When spinel cobalt rhodite (under 2 GPa pressure) is calculated with PW91 (remark: doubtful: the k-points may have missed a band edge, or a crossing of bands), the calculated VBM–CBM gap is 0.42 eV. When Co2RuO4 [Imma] (-1% uniaxial strain along [010]) is calculated with DFT-PBE, the net magnetization is 0.38 μ_B/atom. When SnHfSe4 [P-3m1] is calculated with revTPSS, the calculated smallest direct gap is 1.011 eV. When cubic barium stannate [Pm-3m] (+0.5% uniaxial deformation along [111]) is calculated with DFT-PBEsol, the atomic volume is 14.1 Å³/atom. Experimentally, unstrained BaSnO3 (Pm-3m) has a volume of 13.87 Å³/atom (diffraction). We ran DFT-PBEsol on MoRu [P-6m2] (-2.4% biaxial strain in the (0001) plane) and found that its atomic volume is 13.8 Å³/atom. We ran DFT-HSE06 on Ni3Rb2S4 [Fmmm] (-2.25% [010] uniaxial strain, lateral dimensions fixed) and found that its calculated smallest direct gap is 2.592 eV. We ran DFT-r2SCAN on NbLi2Se2 [P-4m2] (+2.4% biaxial strain parallel to (001)) and found that its lattice parameter along the a axis is 4.270 Å, its lattice parameter c is 5.761 Å, its calculated density is 4.186 g/cc, its average nearest-neighbor distance ⟨dNN⟩ is 2.571 Å, its shortest Li–X distance (X in the first shell) is 2.600 Å and its largest Li–ligand distance in the first coordination shell is 2.600 Å. When ScPO4 (scandium phosphate) [I-4] (+2.4% biaxial strain parallel to (001)) is calculated with DFT-r2SCAN, the calculated smallest direct gap is 5.550 eV.